mBJ gives Si4C3Ge (space group I-42m) (+1% uniaxial strain along [110]) a calculated band gap of 0.8 eV.
HSE06 hybrid DFT gives Mo2CoB2 (space group Immm) a calculated band gap of 0.0 eV.
HSE06 hybrid DFT predicts that CaTl2I4 (space group C2/m) (at 2 GPa) has a calculated band gap of 3.3 eV.
GW (G₀W₀@PBEsol) predicts that GaAl2N3 (space group I-4m2, #119) has a calculated band gap of 4.6 eV. When GaAl2N3 (alloy, P63mc) is measured, the band gap is 4.87 eV (film, optical transmittance and reflectance).